Zn2HfSiO6 (space group P21/c) by r2SCAN => theoretical density 7.426 g/cm³, average nearest-neighbour interatomic distance 1.867 angstrom, a-axis length 5.053 angstrom, lattice parameter b 5.176 angstrom, unit-cell parameter c 8.939 angstrom, β (conventional cell) 124.0 deg
Ag3 Au1 Sn4 (space group C2/m) by revPBE => computed band gap Eg 0.0 eV
Co1 Fe3 O8 Tl4 (space group P2) by PBE+U => maximum local spin moment 4.260 μB
Bi1 Sb3 Se6 (space group R3m), -4.5% (0001) biaxial strain, out-of-plane dimension fixed by LDA => computed band gap Eg 0.0 eV
C2 Hf5 N4 Ti1 (space group P-3m1) by PBEsol => E_f -1.7 eV/atom
Mg1 O6 Zn5 (space group P3m1), ε_biax = +1% in the (0001) plane by PBE => computed band gap Eg 1.2 eV
C2 Si1 Sn1 (space group P-4m2), ε_biax = -0.5% in the (100) plane by GW (G₀W₀@PBE) => computed direct band gap 2.653 eV
Al2 As1 P1 (space group F-43m) by r2SCAN => computed band gap Eg 1.8 eV
In1 Li1 O6 P2 (space group C2) by PBE+D3(BJ) => Li-site bond length averaged over the 6 nearest neighbours 2.273 angstrom
rhombohedral BaTiO3, ε = +3% along [0001], all other strain components zero by PBEsol => strain energy 7.547 meV per atom, longitudinal stress in uniaxial tension (+) or compression (−) 6.402 GPa
Lu2 O7 Pb2 (space group C2/m) by r2SCAN+rVV10 => E_f -2.2 eV/atom
Pb4Cd4S7Se (space group Cm) by PBEsol => volume per atom 28 Å³ per atom
Bi1 P3 Se2 Te4 (space group Imm2) by SCAN => electronic density of states near the Fermi level (within about 0.2 eV) 0.467 states/eV per atom
InNbC2 (space group P63mc), -3% biaxial strain in the (0001) plane by GLLB-SC => direction-averaged hole mass mh (harmonic mean) 1.030 m_0
K1 Na1 O3 Ti1 (space group C2/c), +1.5% strain applied along the [010] axis by PBEsol => volume per atom 14 Å³ per atom
Ga1 N1, ε_biax = +1.2% in the (11-20) plane by Tersoff (force field) => volume per atom 12 Å³ per atom [observed: unstrained Ga1 N1 (P63mc): volume = 11.52 Å³/atom (diffraction)]